## B20 RuSi, temperature: 300, carriers: electrons, doping: 19
r2SCAN results
calculated E_gap with SO coupling: 0.22 eV
measured: band gap = 0.26 eV (electrical transport)

## KSn in I41/acd, temperature: 600, carriers: holes, doping: 19
r²SCAN's bands with HSE06's correction to the gap (with spin-orbit coupling) results
calculated E_gap with SO coupling: 1.19 eV

## Zr3TiGe4O12 in Pm
r²SCANh results
calculated E_gap with SO coupling: 3.60 eV
mass per unit volume: 4.86 g cm⁻³
signed distance to the hull of all other phases (positive above): 206 meV per atom

## Zr15VO32 in P1
HSE06 results
calculated E_gap with SO coupling: 3.33 eV

## In8As7P in F-43m
HSE06 results
calculated E_gap with SO coupling: 0.42 eV

## NaLaSe4 in P4/nbm, temperature: 600, carriers: electrons, doping: 19
r²SCAN's bands with HSE06's correction to the gap (with spin-orbit coupling) results
calculated E_gap with SO coupling: 1.45 eV

## TaRhSn in F-43m, temperature: 600, carriers: holes, doping: 19
r²SCAN's bands with HSE06's correction to the gap (with spin-orbit coupling) results
calculated E_gap with SO coupling: 1.52 eV

## BaSe2S in P-421m
derived from HSE06 and from r²SCAN's bands fitted to HSE06's (with spin-orbit coupling) results
calculated E_gap with SO coupling: 1.86 eV

## Cu9In11Se20 in I-4
HSE06 results
calculated E_gap with SO coupling: 0.34 eV

## MgTe in F-43m, temperature: 600, carriers: electrons, doping: 19
r²SCAN's bands with HSE06's correction to the gap (with spin-orbit coupling) results
calculated E_gap with SO coupling: 3.07 eV
measured: MgTe (F-43m): band gap = 3.6 eV

## TlBi25O39 in P1
HSE06 results
calculated E_gap with SO coupling: 3.02 eV

## K2ZnTe2 in Ibam, temperature: 600, carriers: electrons, doping: 19
r²SCAN's bands with HSE06's correction to the gap (with spin-orbit coupling) results
calculated E_gap with SO coupling: 2.70 eV
measured: K2ZnTe2 (Ibam): band gap = 3.0 eV (powder, optical)

## Hf7SiO16 in P1
PBE0 results
calculated E_gap with SO coupling: 6.85 eV
mass per unit volume: 9.44 g cm⁻³
signed distance to the hull of all other phases (positive above): 98 meV per atom

## Ca4Ti3SnSi4O20 in P-1
HSE06 results
calculated E_gap with SO coupling: 4.95 eV

## Sr4Hf3TiO12 in P-1
HSE06 results
calculated E_gap with SO coupling: 4.33 eV

## ordered Mg0.125Cd0.875O in P-6m2
HSE06 results
calculated E_gap with SO coupling: 1.19 eV
mass per unit volume: 6.57 g cm⁻³
signed distance to the hull of all other phases (positive above): 40 meV per atom

## chalcopyrite CuGaTe2, temperature: 600, carriers: electrons, doping: 19
r²SCAN's bands with HSE06's correction to the gap (with spin-orbit coupling) results
calculated E_gap with SO coupling: 1.21 eV
measured: CuGaTe2 (chalcopyrite, I-42d): band gap = 1.23 eV

## Zr3TiSn4O12 in Pm
r²SCANh results
calculated E_gap with SO coupling: 3.30 eV
mass per unit volume: 5.83 g cm⁻³
signed distance to the hull of all other phases (positive above): 157 meV per atom

## Li4Ta3NbO12 in R3
HSE06 results
calculated E_gap with SO coupling: 5.19 eV
mass per unit volume: 6.76 g cm⁻³
signed distance to the hull of all other phases (positive above): 2 meV per atom
measured: LiNb0.25Ta0.75O3 (alloy, R3c): band gap = 4.18 eV (diffuse reflectance)

## Al2SiTe in I-42d, gap: HSE06, wavelength: 1550, thickness: 500
HSE06 (with r²SCAN's spin-orbit coupling added) results
calculated E_gap with SO coupling: 1.47 eV
calculated lowest direct gap minus fundamental gap (SOC included): 0.00 eV

## Zn2TaN3 in Cmc21, temperature: 900, carriers: electrons, doping: 19
r²SCAN's bands with HSE06's correction to the gap (with spin-orbit coupling) results
calculated E_gap with SO coupling: 3.48 eV
measured: Zn2TaN3 (alloy, P63mc): band gap = 2.4 eV (film, UV-Vis absorption)

## MgCdGe2P4 in I-4, temperature: 600, carriers: electrons, doping: 19
r²SCAN's bands with HSE06's correction to the gap (with spin-orbit coupling) results
calculated E_gap with SO coupling: 2.12 eV

## PdSi64 in P-43m
HSE06 results
calculated E_gap with SO coupling: 1.10 eV

## ZrTe2O8 in C2/c, temperature: 300, carriers: electrons, doping: 19
r²SCAN's bands with HSE06's correction to the gap (with spin-orbit coupling) results
calculated E_gap with SO coupling: 3.06 eV

## Ba4Zr3TiO12 in P4/mmm
HSE06 results
calculated E_gap with SO coupling: 3.37 eV
mass per unit volume: 6.20 g cm⁻³
signed distance to the hull of all other phases (positive above): 13 meV per atom

## Al2TeSe in R3m, gap: G0W0, wavelength: 589, thickness: 500
G0W0@r²SCAN (with r²SCAN's spin-orbit coupling added) results
calculated E_gap with SO coupling: 2.11 eV
calculated lowest direct gap minus fundamental gap (SOC included): 0.41 eV

## Li2Ba6Ti16O39 in C2/m
r²SCANh results
calculated E_gap with SO coupling: 3.77 eV
mass per unit volume: 4.67 g cm⁻³
signed distance to the hull of all other phases (positive above): 7 meV per atom

## ordered Mg0.125Zn0.875Se in F-43m
HSE06 results
calculated E_gap with SO coupling: 2.28 eV
mass per unit volume: 4.91 g cm⁻³
signed distance to the hull of all other phases (positive above): 8 meV per atom

## lapieite (CuNiSbS3), temperature: 600, carriers: electrons, doping: 19
r²SCAN's bands with HSE06's correction to the gap (with spin-orbit coupling) results
calculated E_gap with SO coupling: 1.33 eV

## CdAlSbTe in R3m, temperature: 300, carriers: holes, doping: 19
r2SCAN results
calculated E_gap with SO coupling: 1.22 eV

## CuAlSeS in Cc, temperature: 600, carriers: holes, doping: 19
r²SCAN's bands with HSE06's correction to the gap (with spin-orbit coupling) results
calculated E_gap with SO coupling: 2.70 eV

## ZnAlSbTe in R3m, temperature: 600, carriers: electrons, doping: 19
r²SCAN's bands with HSE06+D3's correction to the gap (with spin-orbit coupling) results
calculated E_gap with SO coupling: 1.94 eV